DFT results

HISS predicts that HfNi4Au (No. 216) has a volume of 13 Å³ per atom.
SCAN+rVV10 predicts that wurtzite-derived Mg2PN3 has a computed band gap of 4.3 eV. Measurements on it find a band gap of 5.3 eV (powder, N K-edge X-ray emission and absorption spectroscopy).
LDA gives AgBiOSe (P4/nmm) a computed band gap of 0.2 eV. In the lab, it shows a band gap of 0.96 eV (powder, optical characterization).
r²SCAN predicts that Li2CdSiSe4 (No. 82) (-2.4% uniaxial strain along [100]) has a volume of 24 Å³ per atom.